Calculated properties

SnGe4C [P21] was studied in r2SCAN meta-GGA, where its directionally averaged hole effective mass (harmonic mean) equals 0.163 m_e. When unstrained KHF2 (I4/mcm) is measured, the volume is 13.68 Å³/atom (diffraction). Within MACE-MPA-0+D3(BJ) (machine-learned potential), α-potassium hydrogen fluoride (+0.75% [110] uniaxial strain) is found to have an average volume per atom of 14 A^3/atom. I-aurous bromide [I4₁/amd, no. 141] (shear strain of +3.6% between the [001] and [100] directions) was studied in r2SCAN+D3(BJ), where its directionally averaged hole effective mass (harmonic mean) equals 0.470 m_e, its E_strain equals 0.095 meV per atom and its shear stress τ equals 0.025 GPa. Within DFT (PBE), Al₃PAs₂ [P3m1, no. 156] is found to have a directionally averaged hole effective mass (harmonic mean) of 0.303 m_e.